First-principles data

KBH4 (space group P42/nmc) / HSEsol / lattice constant a 4.638 Å / lattice constant c 6.511 Å; vs experiment: a = 4.7, c = 6.598 Å (10 K, X-ray powder diffraction)